Calculated properties

compound, space group, case, lab value, theory, remark, formation enthalpy [eV atom⁻¹]
In3GaTe2Se2, F222, -, -, PET-MAD-S 1.6 (machine-learned potential), -, -0.41
BaPbSn2O6, Pmm2, -, -, MACE-MPA-0 (machine-learned potential), -, -1.93
wurtzite cuprous iodide, -, -, "CuI (marshite, F-43m): formation enthalpy = -67.8 kJ/mol (298 K)", LDA, -, -0.33
Mg3In3Si2, Pm, -, -, PET-MAD-S 1.6 (machine-learned potential), -, 0.09
K3LaBr6, Fm-3m, -, -, PBEsol, -, -1.88
MnSiN2, Cm, -, -, PBE, doubtful: it includes the strain energy of another functional's geometry, -0.50
NbSSe, -, sheet, -, PBEsol, -, -0.99
bismuth monotelluride, Fm-3m, -, "BiTe (P-3m1): formation enthalpy = -34 kJ/mol (298 K, EMF of concentration cells)", PBEsol, -, -0.07
Th2MnN3, C2/m, -, -, r²SCAN, -, -1.56
In3Se2S, Cm, -, -, PBE+D3(BJ), -, -0.51
WMo2Si6, C222, -, -, PET-OMAD-S+D3(BJ) (machine-learned potential), -, -0.64
ordered Sc0.5In0.5N, R-3m, -, -, MACE-MPA-0 (machine-learned potential), -, -0.82
LaBiAl2O6, P4/nbm, -, -, r²SCAN, doubtful: it includes the strain energy of another functional's geometry, -2.92
ordered Ga0.75Al0.25P, P3m1, -, -, PET-MAD-S 1.6 (machine-learned potential), -, -0.57
Fe5Co2MnNi2, P4/mmm, -, -, PBE, doubtful: it includes the strain energy of another functional's geometry, 0.06
CoPtNi6Si4, Pm, -, -, vdW-DF-C09, doubtful: it includes the strain energy of another functional's geometry, -0.57